First-principles data

Ga₂AlP₃ in I4̄m2, 4 GPa
functional: GFN1-xTB (tight binding)
V/N: 21.0 Å3/atom

CsCl-type InRh in Pm3̄m
functional: DFT (PBE)
V/N: 17.2 Å3/atom
expt.: volume = 16.32 Å³/atom (diffraction)

WMoS₂Se₂ in P3m1, (0001) biaxial strain, ε = -1%
functional: GFN1-xTB (tight binding)
V/N: 17.9 Å3/atom

CdZnO2 in P-4m2, +1% biaxial strain in the (100) plane
functional: PET-MAD-S 1.6 (machine-learned potential)
V/N: 13.9 Å3/atom